How well do first-principles methods describe Ba2Y(CO3)2F3 (Pbcn)?

Volume. Measurements give 13.87 Å³/atom (diffraction). Calculations give 13.89 Å³/atom with DFT (r2SCAN).